Task: estimate the PBE result for Ni2PCl (P-4m2) ((001) plane strained biaxially by +3%).
Answer: computed band gap 0.00 eV

Task: estimate the PBE+D3(BJ) result for ZrTaS4 (P-6m2).
Answer: volume 20.1 Å³/atom

Q: What does PBEsol give for PtTiCa2O6 (C2/m) (+1% biaxial strain parallel to (010), zero out-of-plane strain)?
A: The hole mass (harmonic mean over directions) is 2.841 m_e, the energy relative to the unstrained cell is 2.528 meV/atom and the mean in-plane stress, positive in tension is 4.064 GPa.

Task: estimate the r2SCAN result for Y2GeSiO7 (Cm) (-1.5% uniaxial strain along [001]).
Answer: computed band gap 5.08 eV

Task: estimate the PBE result for ordered Sn0.5Si0.5O2 (Pmn21) (in the GeSiO4 lattice).
Answer: computed band gap 3.31 eV

Q: What does HSE06@PBE give for MgO (Fm-3m) (+2.4% biaxial strain in the (001) plane)?
A: The computed smallest direct gap is 6.120 eV.
When unstrained MgO (Fm-3m) is measured, the band gap is 7.7 eV (approximate).

Task: estimate the PBEsol result for Zn5Cd2MnO8 (P3m1).
Answer: energy of formation -1.29 eV/atom

Task: estimate the PET-OMAD-S+D3(BJ) (machine-learned potential) result for 2H-CuInO2 (P63/mmc) (remark: without LO-TO splitting).
Answer: top optical phonon 724 cm-1
In the lab, CuInO2 (3-layer polytype, R-3m) shows a highest zone-centre phonon of 678 cm⁻¹ (powder, Raman).

Q: What does PBE+U give for TiZrSn2O6 (Fm-3m)?
A: The hole mass (harmonic mean over directions) is 0.395 m_e.

Task: estimate the LDA result for rocksalt SrTe ((001) plane strained biaxially by -0.8%).
Answer: computed band gap 1.36 eV
Experimentally, unstrained SrTe (Fm-3m) has a smallest direct gap of 3.6 eV (optical spectroscopy).

Task: estimate the PBEsol result for Bi2ZnGeO6 (R3).
Answer: energy of formation -1.47 eV/atom

Q: What does AM05 give for TaZrSi (Pnma)?
A: The volume is 17.5 Å³/atom.

Q: What does PBEsol give for InAlSb2 (Ima2)?
A: The energy of formation is -0.08 eV/atom.

Q: What does MACE-MPA-0 (machine-learned potential) give for rutile NbO2 (P42/mnm)?
A: The volume is 12.2 Å³/atom.
When NbO2 (I41/a) is measured, the volume is 11.71 Å³/atom (diffraction).

Q: What does PBEsol give for SiGe7 (Cm) (at 1 GPa)?
A: The density of states within about 0.2 eV of the Fermi level is 0.020 states/eV per atom.

Q: What does SevenNet-0 (machine-learned potential) give for PbZrSr2O6 (P4/mmm)?
A: The energy of formation is -2.43 eV/atom.

Q: What does PBEsol give for SnMgY2O6 (P4/mmm)?
A: The energy of formation is -2.55 eV/atom.

Q: What does LDA give for Pt2RuTe6 (C2/m)?
A: The computed band gap is 0.00 eV.

Q: What does LDA give for Al5Zn2Cu3 (Cm) (under uniaxial strain of +2.4% in the [001] direction, other dimensions fixed)?
A: The density of states within about 0.2 eV of the Fermi level is 0.272 states/eV per atom, the energy relative to the unstrained cell is 4.253 meV/atom and the uniaxial stress, positive in tension is 3.753 GPa.

Task: estimate the PBE+U result for KFeTi2F11 (C2/m).
Answer: energy of formation -3.40 eV/atom

Q: What does r2SCAN give for CoNiY2O6 (P-6m2) (remark: not the ground state)?
A: The net moment is 0.27 μB/atom.

Q: What does HSE06 give for In2MnO4 (Fd-3m) ((001) plane strained biaxially by +1.5%)?
A: The computed smallest direct gap is 2.032 eV and the largest spin moment on one atom is 4.173 μB.

Task: estimate the WC result for a sheet of CdNiTiTe4 (+1.5% biaxial strain in its plane) (remark: doubtful).
Answer: work function 4.68 eV

Q: What does PBE+U give for MnLiKF4 (P63)?
A: The energy of formation is -2.97 eV/atom.

Q: What does PBE give for AlB5N3P3 (Amm2) (6 GPa) (remark: doubtful)?
A: The density of states within about 0.4 eV of the Fermi level is 0.125 states/eV per atom.

Task: estimate the PET-MAD-S 1.6+D3(BJ) (machine-learned potential) result for Sb2Te3 (R-3m) ((0001) plane strained biaxially by +1%).
Answer: volume 33.2 Å³/atom
As measured, unstrained Sb2Te3 (R-3m) has a volume of 31.24 Å³/atom (diffraction).

Q: What does PET-MAD-S 1.6 (machine-learned potential) give for CdZr4GeC2 (P-6m2)?
A: The volume is 17.5 Å³/atom.

Q: What does r2SCAN give for Li2Mg (Fd-3m) ((001) plane strained biaxially by +2%)?
A: The lowest optical phonon at the zone centre (negative if imaginary) is -34.57 cm⁻¹.

Task: estimate the r2SCAN result for Cs4Si3S3 (Fmm2).
Answer: energy of formation -0.63 eV/atom

Task: estimate the MACE-MPA-0 (machine-learned potential) result for LaCrGe2 (Cmcm) (+2.25% shear strain between [100] and [001]).
Answer: energy relative to the unstrained cell 0.157 meV/atom and shear stress 0.105 GPa

Task: estimate the PBE result for Mo3VGe4Si4 (Imm2) (+2.4% biaxial strain parallel to (001), zero out-of-plane strain).
Answer: density of states within about 0.4 eV of the Fermi level 0.315 states/eV per atom, energy relative to the unstrained cell 20.18 meV/atom and mean in-plane stress, positive in tension 8.984 GPa

Q: What does r2SCAN give for ZnCoO2 (P3m1) (FM)?
A: The volume is 11.8 Å³/atom.